Computed values

Compound  Symmetry  Case  Theory  Remark  Result  measured
La2O3 (lanthanum oxide)  R-3c  -  r²SCAN+D4  -  average volume per atom 17.5 Å^3/atom  La2O3 (Ia-3): volume = 18.62 Å³/atom (diffraction)
U2Ni2In intermetallic  P4/mbm  (1 0 0)-oriented surface, 7.4 Å film  PBEsol  -  nearest-neighbor distance averaged over all atoms 2.580 Å; separation of the film's two opposite outermost atomic planes 5.885 Å; min. internuclear distance 2.484 Å  -
RhCo intermetallic  P4mm  (1 1 0)-oriented surface, 7.4 Å film  PBEsol  -  γ_surf 2.74 J m⁻²  -
LaY3Ni8 intermetallic  Cm  -  r²SCAN+rVV10  -  density of states within about 0.4 eV of the Fermi energy 0.622 states/eV per atom  -
Ti7Nb3 intermetallic  C2/m  (1 0 0)-oriented surface, 13.0 Å film  PBEsol  -  γ_surf 2.28 J m⁻²  -
KCsSiH6  F-43m  -  SCAN  -  effective mass of electrons 0.45 m0  -
Zr4Hf3CN6  P1  neutral V_Hf (site 1 of 3), 28-atom cell, from the pure elements  TPSS  doubtful: it includes the strain energy of another functional's geometry  formation energy E_f 3.09 eV  -
CeNi2Ge2  I4/mmm  -  PBEsol  -  reflectivity at 589 nm 44.96 %; refractive index at 589 nm 2.337; k (589 nm) 2.418; refractive index at 193 nm 1.813; k (193 nm) 2.345  -